At the Boltzmann equation in PET-MAD, on a structure that the potential relaxed and DFT didn't level, Sc₃O₃(BO₃) [No. 176] (temperature: 300) shows a Tr(κL)/3 at 300 K (BTE, ML interatomic potential) of 6.63 W/(m·K), a lattice contribution to the thermal conductivity at 300 K, maximum over all directions (Boltzmann transport, machine-learnt potential) of 11.02 W/(m·K), a κL along the lowest-κ direction at 300 K (MLIP, BTE) of 4.44 W/(m·K), a MLIP-based Boltzmann-transport lattice thermal conductivity anisotropy (highest/lowest direction) at 300 K of 2.48, an orientation-averaged phonon thermal conductivity at 300 K excluding phonon-isotope scattering (BTE with MLIP force constants) of 6.71 W/(m·K) and a mode-averaged relative phonon linewidth ⟨Γ/ω⟩ (MLFF + BTE, 300 K) of 1.5 %.
Experiment gives AlNbO4 (C2/m) a thermal conductivity of 2 W/(m K) (polycrystal, 90.6% dense, 298 K, laser flash with DSC heat capacity). At the Boltzmann equation in PET-MAD, on a structure that the potential relaxed and DFT didn't level, AlNbO₄ (aluminium niobate) [No. 109] (temperature: 300) shows a Tr(κL)/3 at 300 K (BTE, ML interatomic potential) of 5.86 W/(m·K), a lattice contribution to the thermal conductivity at 300 K, maximum over all directions (Boltzmann transport, machine-learnt potential) of 5.93 W/(m·K), a κL along the lowest-κ direction at 300 K (MLIP, BTE) of 5.72 W/(m·K), a MLIP-based Boltzmann-transport lattice thermal conductivity anisotropy (highest/lowest direction) at 300 K of 1.04, an orientation-averaged phonon thermal conductivity at 300 K excluding phonon-isotope scattering (BTE with MLIP force constants) of 5.86 W/(m·K) and a mode-averaged relative phonon linewidth ⟨Γ/ω⟩ (MLFF + BTE, 300 K) of 3.5 %.
According to Boltzmann equation in PET-MAD, on a structure that the potential relaxed and DFT didn't, Cu3AuTiTe4 [P-42m] (temperature: 300) has a Tr(κL)/3 at 300 K (BTE, ML interatomic potential) of 0.84 W/(m·K), a lattice contribution to the thermal conductivity at 300 K, maximum over all directions (Boltzmann transport, machine-learnt potential) of 0.96 W/(m·K), a κL along the lowest-κ direction at 300 K (MLIP, BTE) of 0.58 W/(m·K), a MLIP-based Boltzmann-transport lattice thermal conductivity anisotropy (highest/lowest direction) at 300 K of 1.65, an orientation-averaged phonon thermal conductivity at 300 K excluding phonon-isotope scattering (BTE with MLIP force constants) of 0.84 W/(m·K) and a mode-averaged relative phonon linewidth ⟨Γ/ω⟩ (MLFF + BTE, 300 K) of 4.8 %.
At the Boltzmann equation in PET-MAD, on a structure that the potential relaxed and DFT didn't level, ZrI₂ (zirconium(II) iodide) [No. 194] (temperature: 300) shows a Tr(κL)/3 at 300 K (BTE, ML interatomic potential) of 8.20 W/(m·K), a lattice contribution to the thermal conductivity at 300 K, maximum over all directions (Boltzmann transport, machine-learnt potential) of 12.02 W/(m·K), a κL along the lowest-κ direction at 300 K (MLIP, BTE) of 0.57 W/(m·K), a MLIP-based Boltzmann-transport lattice thermal conductivity anisotropy (highest/lowest direction) at 300 K of 21.01, an orientation-averaged phonon thermal conductivity at 300 K excluding phonon-isotope scattering (BTE with MLIP force constants) of 8.26 W/(m·K) and a mode-averaged relative phonon linewidth ⟨Γ/ω⟩ (MLFF + BTE, 300 K) of 0.8 %.
According to Boltzmann equation in PET-MAD (on a structure that the potential relaxed and DFT didn't), La₄O₄TeSe [No. 123] (temperature: 300) has a Tr(κL)/3 at 300 K (BTE, ML interatomic potential) of 8.00 W/(m·K), a lattice contribution to the thermal conductivity at 300 K, maximum over all directions (Boltzmann transport, machine-learnt potential) of 10.60 W/(m·K), a κL along the lowest-κ direction at 300 K (MLIP, BTE) of 2.80 W/(m·K), a MLIP-based Boltzmann-transport lattice thermal conductivity anisotropy (highest/lowest direction) at 300 K of 3.81, an orientation-averaged phonon thermal conductivity at 300 K excluding phonon-isotope scattering (BTE with MLIP force constants) of 8.10 W/(m·K) and a mode-averaged relative phonon linewidth ⟨Γ/ω⟩ (MLFF + BTE, 300 K) of 1.6 %.
At the Boltzmann equation in PET-MAD, on a structure that the potential relaxed and DFT didn't level, LiNbO2 [P63/mmc] (temperature: 300, grain: 20) shows a Tr(κL)/3 at 300 K (BTE, ML interatomic potential) of 12.91 W/(m·K), a lattice contribution to the thermal conductivity at 300 K, maximum over all directions (Boltzmann transport, machine-learnt potential) of 17.11 W/(m·K), a κL along the lowest-κ direction at 300 K (MLIP, BTE) of 4.52 W/(m·K), a MLIP-based Boltzmann-transport lattice thermal conductivity anisotropy (highest/lowest direction) at 300 K of 3.79, an orientation-averaged phonon thermal conductivity at 300 K excluding phonon-isotope scattering (BTE with MLIP force constants) of 12.99 W/(m·K) and a mode-averaged relative phonon linewidth ⟨Γ/ω⟩ (MLFF + BTE, 300 K) of 2.4 %.
According to Boltzmann equation in PET-OMat, on a structure that the potential relaxed and DFT didn't, CeThN2Te [I4mm] (temperature: 300) has a Tr(κL)/3 at 300 K (BTE, ML interatomic potential) of 8.22 W/(m·K), a lattice contribution to the thermal conductivity at 300 K, maximum over all directions (Boltzmann transport, machine-learnt potential) of 11.31 W/(m·K), a κL along the lowest-κ direction at 300 K (MLIP, BTE) of 2.04 W/(m·K), a MLIP-based Boltzmann-transport lattice thermal conductivity anisotropy (highest/lowest direction) at 300 K of 5.55, an orientation-averaged phonon thermal conductivity at 300 K excluding phonon-isotope scattering (BTE with MLIP force constants) of 8.38 W/(m·K) and a mode-averaged relative phonon linewidth ⟨Γ/ω⟩ (MLFF + BTE, 300 K) of 1.3 %.
At the Boltzmann equation in PET-MAD, on a structure that the potential relaxed and DFT didn't level, CaYPS [P4/mmm] (temperature: 300) shows a Tr(κL)/3 at 300 K (BTE, ML interatomic potential) of 12.20 W/(m·K), a lattice contribution to the thermal conductivity at 300 K, maximum over all directions (Boltzmann transport, machine-learnt potential) of 13.05 W/(m·K), a κL along the lowest-κ direction at 300 K (MLIP, BTE) of 10.5 W/(m·K), a MLIP-based Boltzmann-transport lattice thermal conductivity anisotropy (highest/lowest direction) at 300 K of 1.24, an orientation-averaged phonon thermal conductivity at 300 K excluding phonon-isotope scattering (BTE with MLIP force constants) of 12.43 W/(m·K) and a mode-averaged relative phonon linewidth ⟨Γ/ω⟩ (MLFF + BTE, 300 K) of 1.4 %.
At the Boltzmann equation in PET-MAD, on a structure that the potential relaxed and DFT didn't level, PdHfSe₂S₂ [No. 164] (temperature: 300) shows a Tr(κL)/3 at 300 K (BTE, ML interatomic potential) of 17.12 W/(m·K), a lattice contribution to the thermal conductivity at 300 K, maximum over all directions (Boltzmann transport, machine-learnt potential) of 25.44 W/(m·K), a κL along the lowest-κ direction at 300 K (MLIP, BTE) of 0.49 W/(m·K), a MLIP-based Boltzmann-transport lattice thermal conductivity anisotropy (highest/lowest direction) at 300 K of 51.78, an orientation-averaged phonon thermal conductivity at 300 K excluding phonon-isotope scattering (BTE with MLIP force constants) of 17.85 W/(m·K) and a mode-averaged relative phonon linewidth ⟨Γ/ω⟩ (MLFF + BTE, 300 K) of 1.3 %.
When YPO4 (I41/amd) is measured, the thermal conductivity is 12.02 W/(m K) (polycrystal, 98% dense, 293 K, from thermal diffusivity and specific heat). At the Boltzmann equation in PET-MAD, on a structure that the potential relaxed and DFT didn't level, rhabdophane-type yttrium orthophosphate (temperature: 300) shows a Tr(κL)/3 at 300 K (BTE, ML interatomic potential) of 3.20 W/(m·K), a lattice contribution to the thermal conductivity at 300 K, maximum over all directions (Boltzmann transport, machine-learnt potential) of 4.66 W/(m·K), a κL along the lowest-κ direction at 300 K (MLIP, BTE) of 2.47 W/(m·K), a MLIP-based Boltzmann-transport lattice thermal conductivity anisotropy (highest/lowest direction) at 300 K of 1.89, an orientation-averaged phonon thermal conductivity at 300 K excluding phonon-isotope scattering (BTE with MLIP force constants) of 3.22 W/(m·K) and a mode-averaged relative phonon linewidth ⟨Γ/ω⟩ (MLFF + BTE, 300 K) of 2.1 %.
According to Boltzmann equation in PET-OMat, on a structure that the potential relaxed and DFT didn't, Bi₂UO₆ (bismuth uranate) [No. 164] (temperature: 300) has a Tr(κL)/3 at 300 K (BTE, ML interatomic potential) of 2.81 W/(m·K), a lattice contribution to the thermal conductivity at 300 K, maximum over all directions (Boltzmann transport, machine-learnt potential) of 2.86 W/(m·K), a κL along the lowest-κ direction at 300 K (MLIP, BTE) of 2.71 W/(m·K), a MLIP-based Boltzmann-transport lattice thermal conductivity anisotropy (highest/lowest direction) at 300 K of 1.06, an orientation-averaged phonon thermal conductivity at 300 K excluding phonon-isotope scattering (BTE with MLIP force constants) of 2.81 W/(m·K) and a mode-averaged relative phonon linewidth ⟨Γ/ω⟩ (MLFF + BTE, 300 K) of 6.3 %.
According to Boltzmann equation in PET-MAD, on a structure that the potential relaxed and DFT didn't, SrPtO₂ [No. 12] (temperature: 300) has a Tr(κL)/3 at 300 K (BTE, ML interatomic potential) of 15.11 W/(m·K), a lattice contribution to the thermal conductivity at 300 K, maximum over all directions (Boltzmann transport, machine-learnt potential) of 28.87 W/(m·K), a κL along the lowest-κ direction at 300 K (MLIP, BTE) of 5.94 W/(m·K), a MLIP-based Boltzmann-transport lattice thermal conductivity anisotropy (highest/lowest direction) at 300 K of 4.86, an orientation-averaged phonon thermal conductivity at 300 K excluding phonon-isotope scattering (BTE with MLIP force constants) of 15.20 W/(m·K) and a mode-averaged relative phonon linewidth ⟨Γ/ω⟩ (MLFF + BTE, 300 K) of 1.7 %.
At the Boltzmann equation in PET-OMat, on a structure that the potential relaxed and DFT didn't level, BaCo₂O₄ [No. 11] (temperature: 300) shows a Tr(κL)/3 at 300 K (BTE, ML interatomic potential) of 14.98 W/(m·K), a lattice contribution to the thermal conductivity at 300 K, maximum over all directions (Boltzmann transport, machine-learnt potential) of 20.37 W/(m·K), a κL along the lowest-κ direction at 300 K (MLIP, BTE) of 5.30 W/(m·K), a MLIP-based Boltzmann-transport lattice thermal conductivity anisotropy (highest/lowest direction) at 300 K of 3.84, an orientation-averaged phonon thermal conductivity at 300 K excluding phonon-isotope scattering (BTE with MLIP force constants) of 15.01 W/(m·K) and a mode-averaged relative phonon linewidth ⟨Γ/ω⟩ (MLFF + BTE, 300 K) of 1.0 %.
At the Boltzmann equation in PET-MAD, on a structure that the potential relaxed and DFT didn't level, La2O2Se [P-3m1] (temperature: 300) shows a Tr(κL)/3 at 300 K (BTE, ML interatomic potential) of 8.19 W/(m·K), a lattice contribution to the thermal conductivity at 300 K, maximum over all directions (Boltzmann transport, machine-learnt potential) of 8.68 W/(m·K), a κL along the lowest-κ direction at 300 K (MLIP, BTE) of 7.21 W/(m·K), a MLIP-based Boltzmann-transport lattice thermal conductivity anisotropy (highest/lowest direction) at 300 K of 1.20, an orientation-averaged phonon thermal conductivity at 300 K excluding phonon-isotope scattering (BTE with MLIP force constants) of 8.32 W/(m·K) and a mode-averaged relative phonon linewidth ⟨Γ/ω⟩ (MLFF + BTE, 300 K) of 1.8 %.
In experiments on Sc2O3 (bixbyite, Ia-3), the thermal conductivity is 17 W/(m K) (298 K). According to Boltzmann equation in PET-MAD, on a structure that the potential relaxed and DFT didn't, Sc2O3 [R-3c] (temperature: 300) has a Tr(κL)/3 at 300 K (BTE, ML interatomic potential) of 15.41 W/(m·K), a lattice contribution to the thermal conductivity at 300 K, maximum over all directions (Boltzmann transport, machine-learnt potential) of 16.61 W/(m·K), a κL along the lowest-κ direction at 300 K (MLIP, BTE) of 14.81 W/(m·K), a MLIP-based Boltzmann-transport lattice thermal conductivity anisotropy (highest/lowest direction) at 300 K of 1.12, an orientation-averaged phonon thermal conductivity at 300 K excluding phonon-isotope scattering (BTE with MLIP force constants) of 15.42 W/(m·K) and a mode-averaged relative phonon linewidth ⟨Γ/ω⟩ (MLFF + BTE, 300 K) of 1.4 %.
According to Boltzmann equation in PET-MAD, on a structure that the potential relaxed and DFT didn't, CaI₂ (calcium diiodide) [No. 62] (temperature: 300) has a Tr(κL)/3 at 300 K (BTE, ML interatomic potential) of 1.00 W/(m·K), a lattice contribution to the thermal conductivity at 300 K, maximum over all directions (Boltzmann transport, machine-learnt potential) of 1.67 W/(m·K), a κL along the lowest-κ direction at 300 K (MLIP, BTE) of 0.54 W/(m·K), a MLIP-based Boltzmann-transport lattice thermal conductivity anisotropy (highest/lowest direction) at 300 K of 3.11, an orientation-averaged phonon thermal conductivity at 300 K excluding phonon-isotope scattering (BTE with MLIP force constants) of 1.00 W/(m·K) and a mode-averaged relative phonon linewidth ⟨Γ/ω⟩ (MLFF + BTE, 300 K) of 2.9 %.